Computed values

Calculations on orthorhombic V2MoSnH [Ama2] with r2SCAN yield a bulk modulus of 192 GPa.

Calculations on the (150) orthorhombic Ti2ZnN surface [Cmcm] with r2SCAN yield a work function φ of 3.7 eV.

Calculations on monoclinic GdAsO3 [P21/c] with r2SCAN yield a bulk modulus of 84 GPa.

Calculations on tetragonal Ca5Ga3 [I4/mcm] with r2SCAN (remark: the magnetic order is undecided) yield a magnetization M of 0.0 μB per atom.

With r2SCAN+U, we obtain for trigonal Ga4V2O9 [P-3c1] a mean atomic volume of 10 Å³ per atom.

Calculations on Mg2ZrO4 [P4322] with r2SCAN yield a shear modulus of 73 GPa and a tensile modulus of 188 GPa.

With r2SCAN, we obtain for orthorhombic MgCoNi [Amm2] a maximum atomic magnetic moment μ_max of 1.86 μ_B, a saturation magnetisation μ_0M_s of 0.59 T, an unsigned degree of spin polarisation at EF of 42 % and an energy by which FM order is favored over the best competing order of 20 meV per magnetic atom.

With r2SCAN, we obtain for tetragonal YNi4Cu8 [I4/mmm] a shear modulus of 60 GPa and a tensile modulus of 159 GPa.

With AFQMC on cohesion (with the RPA's size correction), we obtain for orthorhombic MgAl2GeN4 [Pmn21] an atomisation energy per atom calculated with AFQMC of 5.21 eV atom⁻¹ and a relative correlation contribution to the cohesive energy of 39 %.

Calculations on the (331) surface of half-Heusler TiCoSb [F-43m] (no spin) with r2SCAN (remark: may be polar) yield a specific surface energy of 2.1 J/m².

With r2SCAN, we obtain for the (101) surface of Mg4Rh3Au [I4/mmm] a specific surface energy of 1.7 J/m².

Calculations on rhombohedral TlYSe2 [R-3m] with r2SCAN+rVV10 yield a shear modulus of 27 GPa and a tensile modulus of 67 GPa.

With HSE06, we obtain for orthorhombic chlorine [Cmce] a calculated min. direct gap of 3.69 eV.

Calculations on Hf2CoIn [C2/m] with r2SCAN yield a mean atomic volume of 19 Å³ per atom.

With r2SCAN, we obtain for the (101) orthorhombic Fe5Co surface [Cmmm] a work function φ of 4.1 eV.

With r2SCAN, we obtain for hexagonal Ho5Ni19P12 [P-62m] a ρ of 8.33 g/cm³, an E_hull (compound itself excluded from the hull) of 7 meV per atom and a total DOS at the Fermi energy of 0.57 per eV per atom.

Calculations on the (321) surface of Mo3Ir [Pm-3n] with r2SCAN yield a work function φ of 4.3 eV.

With r2SCAN+DMFT at 600 K with a fixed double counting, paramagnetic, we obtain for HfMnAl [Amm2] a DMFT gap in the paramagnetic phase of 0.0 eV, a maximum root-mean-square z component of the instantaneous local moment in DMFT of 2.42 μ_B and a maximum single-axis long-lived local moment of the paramagnetic phase from DMFT of 1.46 μ_B.

Calculations on monoclinic As2TeSe2 [P21/c] with HSE06 yield a calculated min. direct gap of 2.10 eV.

Calculations on rhombohedral sodium metathioborate [R-3c] with r2SCAN+rVV10 yield a ρ of 2.06 g/cm³ and a cohesive energy (E_coh) of 4.29 eV atom⁻¹.

Calculations on the (113) tetragonal TaMn2Pt9 surface [P4/mmm] with r2SCAN yield a specific surface energy of 1.9 J/m².

With r2SCAN+U, we obtain for the (100) tetragonal ordered Ba0.875Sr0.125TiO3 surface [I4mm] a specific surface energy of 1.2 J/m².

With HSE06, we obtain for BaSiTeO6 [P312] a calculated min. direct gap of 5.55 eV.

Calculations on orthorhombic Na2CuO2 [Cmc21] with r2SCAN yield a formation energy per atom of -1.3 eV atom⁻¹.

With r2SCAN, we obtain for Zn3SeS2 [Cc] a shear modulus of 34 GPa and a tensile modulus of 88 GPa.

Calculations on SrCr10O15 [Cmce] with r2SCAN yield a mean atomic volume of 10 Å³ per atom. In the lab, SrCr10O15 (Cmce) shows a volume of 10.18 Å³/atom (diffraction).

With r2SCAN, we obtain for orthorhombic MnAlB [Cmcm] a shear modulus of 106 GPa and a tensile modulus of 250 GPa.

With evGW0 from r2SCAN, we obtain for C3O6N8 [P21212] an Eg^dir (evGW₀) of 6.39 eV.

With r2SCAN, we obtain for the (111) orthorhombic Ta5B6 surface [Cmmm] a work function φ of 4.3 eV.

With r2SCAN, we obtain for Rh6Ga5 [I4/mmm] a magnetization M of 0.0 μB per atom.

Calculations on the (10-1) monoclinic Ba2SiSe4 surface [P21/m] with r2SCAN+rVV10 yield a specific surface energy of 0.4 J/m².

With r2SCAN+U, we obtain for monoclinic chromium tetrafluoride [C2/c] a calculated min. direct gap of 1.44 eV.